{"formula": "alpha-TiPd", "case": "+1% [001] uniaxial strain", "xc": "DFT-HSE06", "volume [Å^3/atom]": 15.4, "expt.": "unstrained TiPd (Pm-3m): volume = 16.08 Å³/atom (diffraction)"}
{"formula": "Zn2SeO", "sg": "P-4m2", "xc": "DFT-PBEsol", "volume [Å^3/atom]": 16.3}
{"formula": "In5N3As2", "sg": "C2", "xc": "SG4", "volume [Å^3/atom]": 19.6}
{"formula": "TaNb2VN4", "sg": "Pmm2", "xc": "DFT-r2SCAN", "volume [Å^3/atom]": 10.3}
{"formula": "Mn5Fe2Co3", "sg": "P4/mmm", "xc": "DFT-PBEsol", "volume [Å^3/atom]": 10.9}
{"formula": "K2Al3", "sg": "I4/mmm", "xc": "HISS+SOC", "volume [Å^3/atom]": 30.4}
{"formula": "Cs3AgGe4", "sg": "Pmmn", "xc": "DFT-r2SCAN", "volume [Å^3/atom]": 37.0}
{"formula": "Cs2MgSi", "sg": "Cmcm", "xc": "DFT-PBEsol", "volume [Å^3/atom]": 40.1}